{"formula": "Hf2CuH2", "sg": "I4/mmm", "xc": "OFR2", "cell volume per atom [Å³ per atom]": 11.7}
{"formula": "Nb3Au2", "sg": "I4/mmm", "case": "+2.4% biaxial strain in the (001) plane", "experiment": "unstrained Nb3Au2 (I4/mmm): volume = 17.34 Å³/atom (diffraction)", "xc": "DFT (PBEsol)", "cell volume per atom [Å³ per atom]": 17.7}
{"formula": "Pt2MgGa", "sg": "P4/mmm", "xc": "LAK", "cell volume per atom [Å³ per atom]": 15.5}
{"formula": "BaCa2SeO6", "sg": "R-3", "xc": "DFT (PBEsol)", "cell volume per atom [Å³ per atom]": 14.1}
{"formula": "W2IrNi", "sg": "Pmm2", "case": "uniaxial [100] strain of +1.5%", "xc": "r2SCAN meta-GGA", "cell volume per atom [Å³ per atom]": 14.2}
{"formula": "PdNi2Al3", "sg": "P4/mmm", "xc": "DFT (PBEsol)", "cell volume per atom [Å³ per atom]": 12.5}
{"formula": "SrAgZn2Ga", "sg": "Imm2", "xc": "WC", "cell volume per atom [Å³ per atom]": 20.6}
{"formula": "Ga4NPSbAs", "sg": "I-4", "xc": "DFT (PBEsol)", "cell volume per atom [Å³ per atom]": 19.6}